DFT results

| compound | symmetry | lab value | method | energy of formation [eV per atom] |
|---|---|---|---|---|
| orthorhombic lithium tantalate | Pnma, no. 62 | LiTaO3 (rhombohedral, R3c): formation enthalpy -1416 kJ/mol (powder, 298 K, oxide melt solution calorimetry with thermochemical cycle) | SevenNet-l3i5 (machine-learned potential) | -2.60 |